Calculated properties

PET-MAD-S 1.6+D3(BJ) (machine-learned potential) predicts that Na2AlF5 (P4/mmm, No. 123) (remark: without LO-TO splitting) has a highest-frequency Γ mode without LO–TO splitting of 759 cm⁻¹.
HSE06+D3(BJ) gives CdSn3O4 (Amm2, No. 38) (biaxially strained by +2% in the (001) plane, cell otherwise fixed) (remark: without LO-TO splitting) a highest-frequency Γ mode without LO–TO splitting of 510 cm⁻¹.
DFT-r2SCAN gives MgPt2In (I4/mmm, No. 139) (under biaxial strain of +3% in the (001) plane) (remark: without LO-TO splitting) a highest-frequency Γ mode without LO–TO splitting of 270 cm⁻¹.
PET-OMat-S (machine-learned potential) predicts that InGaAl4P2Bi4 (Cm) (remark: without LO-TO splitting) has a highest-frequency Γ mode without LO–TO splitting of 405 cm⁻¹.
r2SCAN+D3(BJ) gives WNbS2Se2 (P-6m2, No. 187) (at the lattice parameters of WVS2Se2) (remark: without LO-TO splitting) a highest-frequency Γ mode without LO–TO splitting of 426 cm⁻¹.
DFT-r2SCAN predicts that Sc2Pd2AgAu (Amm2) (remark: without LO-TO splitting) has a highest-frequency Γ mode without LO–TO splitting of 241 cm⁻¹.
DFT-HSE06 gives Y3CuZn2 (P4/mmm) (remark: without LO-TO splitting) a highest-frequency Γ mode without LO–TO splitting of 154 cm⁻¹.
PET-OMat-S (machine-learned potential) gives SrMn2P2 (P-3m1, No. 164) (remark: without LO-TO splitting) a highest-frequency Γ mode without LO–TO splitting of 379 cm⁻¹.
rVV10 predicts that GeBi2Te4 (R-3m, No. 166) (+1.5% [1-100] uniaxial strain, lateral dimensions fixed) (remark: without LO-TO splitting) has a highest-frequency Γ mode without LO–TO splitting of 137 cm⁻¹. Experiment gives unstrained GeBi2Te4 (R-3m) a highest zone-centre phonon of 152 cm⁻¹ (single crystal, 300 K, Raman scattering).
DFT-HSE06 predicts that Mg2Co3Ga (R-3m, No. 166) (remark: doubtful; without LO-TO splitting) has a highest-frequency Γ mode without LO–TO splitting of 325 cm⁻¹.
r2SCAN+D3(BJ) predicts that calcium perrhenate (P-3m1, No. 164) (at the lattice parameters of CaMn2O8) (remark: doubtful; without LO-TO splitting) has a highest-frequency Γ mode without LO–TO splitting of 1063 cm⁻¹.
PET-OMat-S (machine-learned potential) predicts that PdNi2AgSn2 (Cmmm) (+2.4% biaxial strain in the (100) plane, other dimensions held) (remark: without LO-TO splitting) has a highest-frequency Γ mode without LO–TO splitting of 209 cm⁻¹.
DFT-PBEsol gives SrIrRhO6 (P312, No. 149) (remark: without LO-TO splitting) a highest-frequency Γ mode without LO–TO splitting of 662 cm⁻¹.
DFT-PBEsol predicts that chalcopyrite copper gallium telluride (I-42d, No. 122) (remark: without LO-TO splitting) has a highest-frequency Γ mode without LO–TO splitting of 205 cm⁻¹.
DFT (LDA) gives Sn6S5Se (P-3m1, No. 164) (remark: without LO-TO splitting) a highest-frequency Γ mode without LO–TO splitting of 229 cm⁻¹.
DFT-r2SCAN predicts that AgZn2InO4 (I-42m, No. 121) (uniaxially strained by -2% along [110]) (remark: without LO-TO splitting) has a highest-frequency Γ mode without LO–TO splitting of 578 cm⁻¹.
DFT-r2SCAN predicts that Lu4SnC2As (P-6m2, No. 187) (remark: without LO-TO splitting) has a highest-frequency Γ mode without LO–TO splitting of 522 cm⁻¹.
MACE-MPA-0+D3(BJ) (machine-learned potential) gives Ba2CuAgCd2S5 (Cm) (+2.25% biaxial strain in the (001) plane) (remark: without LO-TO splitting) a highest-frequency Γ mode without LO–TO splitting of 286 cm⁻¹.
DFT-r2SCAN predicts that NaLiTa2S4 (P-3m1) (-1.5% biaxial strain in the (0001) plane) (remark: without LO-TO splitting) has a highest-frequency Γ mode without LO–TO splitting of 436 cm⁻¹.
DFT-PBEsol gives CdZnTe2 (R3m, No. 160) (remark: without LO-TO splitting) a highest-frequency Γ mode without LO–TO splitting of 185 cm⁻¹.
DFT-PBEsol gives GeSi7 (R3m, No. 160) (remark: without LO-TO splitting) a highest-frequency Γ mode without LO–TO splitting of 500 cm⁻¹.
DFT-HSE06 gives PtNi2Ga (I-4m2, No. 119) (remark: doubtful; without LO-TO splitting) a highest-frequency Γ mode without LO–TO splitting of 244 cm⁻¹.
r2SCAN+D3(BJ) predicts that Cu2SnSiO6 (Pmm2, No. 25) (at the lattice parameters of Cu2SnGeO6) (remark: without LO-TO splitting) has a highest-frequency Γ mode without LO–TO splitting of 952 cm⁻¹.
PET-MAD-S 1.6 (machine-learned potential) predicts that W2SiC (Imm2) (remark: without LO-TO splitting) has a highest-frequency Γ mode without LO–TO splitting of 537 cm⁻¹.